First-principles data

compound & symmetry & case & theory & remark & result & observed \\
\hline
α-AgAlO$_{2}$ & - & (10$\bar{1}$0) in-plane biaxial strain of -0.75% & SCAN & - & theoretical E$_{g}$ (direct) 3.201 eV & - \\
Cs$_{2}$K$_{2}$ZnP$_{2}$ & R$\bar{3}$m, No. 166 & (11$\bar{2}$0) in-plane biaxial strain of +0.75% & HSEsol & - & theoretical E$_{g}$ (direct) 1.764 eV & - \\
CsRbTe & P4/nmm, No. 129 & (001) in-plane biaxial strain of -3% & r2SCAN+D3(BJ) & - & theoretical E$_{g}$ (direct) 2.279 eV & - \\
HfSn$_{4}$Se$_{10}$ & P$\bar{3}$m1, No. 164 & - & r2SCAN+rVV10 & - & theoretical E$_{g}$ (direct) 1.222 eV & - \\
MgZn2Cl6 & C2/m & - & HSE06+D3(BJ) & - & theoretical E$_{g}$ (direct) 6.087 eV; G$_{VRH}$ 14.01 GPa; VRH Young's modulus 35.89 GPa; ν (Hill average) 0.281 & - \\
CsLuS$_{2}$ & R$\bar{3}$m, No. 166 & - & r2SCAN50 & - & theoretical E$_{g}$ (direct) 6.317 eV & - \\
Ga$_{2}$AlPAs$_{2}$ & P3m1, No. 156 & at 8 GPa & ωB97X & - & theoretical E$_{g}$ (direct) 7.061 eV & - \\
BeZnSeTe & Pmm2 & +1.5% uniaxial strain along [001] & PBEsol & - & theoretical E$_{g}$ (direct) 1.357 eV & - \\
hexagonal Mg$_{3}$BN$_{3}$ & - & (0001) in-plane biaxial strain of -3% & LDA & - & theoretical E$_{g}$ (direct) 1.739 eV & - \\
BeCdSi$_{2}$As$_{4}$ & I$\bar{4}$, No. 82 & -0.75% axial strain in the [001] direction & TASK & - & theoretical E$_{g}$ (direct) 2.017 eV & - \\
4H-ZnS & - & +3.6% biaxial strain in (0001), no Poisson relaxation & PBEsol & - & theoretical E$_{g}$ (direct) 1.755 eV & unstrained ZnS (4H, P63mc): band gap 3.85 eV \\
TiMnCoSn & F$\bar{4}$3m, No. 216 & +3% biaxial strain in (001), no Poisson relaxation & HISS & - & theoretical E$_{g}$ (direct) 1.756 eV; E(ε) − E(0) 35.18 meV/atom; average of the two in-plane principal stresses (tension taken as positive) 13.11 GPa & - \\
B-type Y$_{2}$O$_{3}$ & - & +0.75% axial strain in the [100] direction & HSE06 & - & theoretical E$_{g}$ (direct) 5.834 eV; E(ε) − E(0) 0.328 meV/atom; uniaxial stress σ (positive in tension) 1.029 GPa & unstrained Y2O3 (Ia-3): band gap 5.5 eV \\
CaSr$_{5}$As$_{4}$ & P$\bar{3}$m1, No. 164 & - & HSEsol & - & theoretical E$_{g}$ (direct) 1.312 eV & - \\
Ga2PAs & P3m1 & - & HISS & - & theoretical E$_{g}$ (direct) 1.985 eV & GaP0.5As0.5 (alloy, F-43m): smallest direct gap 2.04 eV (polycrystal, 1e+17 carriers per cm³, 300 K, electroreflectance) \\
Cs$_{5}$AgCl$_{4}$ & I4/mmm, No. 139 & constrained to the Cs$_{5}$AgBr$_{4}$ lattice & r²SCAN & - & theoretical E$_{g}$ (direct) 1.835 eV & - \\
HgS & Pmmn & on the lattice of HgSe & HSE06 & - & theoretical E$_{g}$ (direct) 0.774 eV & unstrained HgS (hexagonal, P3121): band gap 2.0 eV (300 K) \\
InAl$_{3}$P$_{2}$Sb$_{2}$ & Cm, No. 8 & - & HSEsol+SOC & - & theoretical E$_{g}$ (direct) 1.645 eV; harmonic average of the effective mass of holes over crystal directions 0.218 m₀ & - \\
SrO & P4$_{2}$/mnm, No. 136 & - & DD-RSH-CAM+SOC & - & theoretical E$_{g}$ (direct) 5.496 eV & SrO (NaCl structure, Fm-3m): smallest direct gap 5.79 eV (2 K, at X) \\
SnBr$_{2}$ & C2/m, No. 12 & - & DD-PBE0+SOC & - & theoretical E$_{g}$ (direct) 2.895 eV & SnBr2 (Pnma): band gap 3.4 eV \\
Sn$_{3}$O$_{4}$ & P2$_{1}$/c, No. 14 & - & r2SCAN+rVV10 & - & theoretical E$_{g}$ (direct) 2.360 eV & - \\
MgSnN2 & R3m & - & HSE06 & - & theoretical E$_{g}$ (direct) 0.724 eV & MgSnN2 (alloy, Fm-3m): band gap 2.3 eV \\
In$_{5}$As$_{4}$Sb & I$\bar{4}$, No. 82 & +1.2% shear deformation between [001] and [110] & revM06 & doubtful: the step to a band edge, which was taken from another method's bands, may not hold here & theoretical E$_{g}$ (direct) 1.534 eV & - \\
PbCd$_{3}$Se$_{3}$Te & Pmm2, No. 25 & +3% biaxial strain in (010), no Poisson relaxation & optPBE-vdW & - & theoretical E$_{g}$ (direct) 1.428 eV & - \\